Calculated properties

Cr2O3 (space group R-3c)
functional: HSE06+D3
unit cell dimension a: 4.919 angstrom
c-axis lattice parameter: 13.523 angstrom
experiment: a = 4.954 Å (hexagonal)

Na2Ti2Sb2O (space group I4/mmm, no. 139)
functional: r2SCAN0
unit cell dimension a: 4.207 angstrom
c-axis lattice parameter: 16.336 angstrom
experiment: a = 4.153, c = 16.56 Å (diffraction)

zincblende CuCl (space group F-43m, no. 216)
functional: r2SCAN
static dielectric constant κ: 7
experiment: static permittivity 7.5 (cubic -43m, single crystal)

face-centered cubic Au
functional: OFR2
bulk modulus B_0: 166 GPa
experiment: bulk modulus 171.7 GPa (298 K, adiabatic, from single-crystal constants)

A15 Cr3Ga (space group Pm-3n, no. 223)
functional: OFR2
local spin moment on Cr: 0.00 μB

WTe2 (space group Pmn21)
functional: r2SCAN
V/N: 28 Å³/atom

kagome metal CsTi3Bi5
functional: vdW-DF3-opt2
V/N: 30 Å³/atom

zincblende BeTe
functional: r2SCAN
modulus of elasticity in shear (isotropic): 42.4 GPa
C11: 100 GPa
C12: 38.1 GPa
C13: 38.1 GPa
C33: 100 GPa
C44: 52.0 GPa
experiment: BeTe (F-43m): C11 89 GPa (film, Raman frequencies of folded acoustic phonons)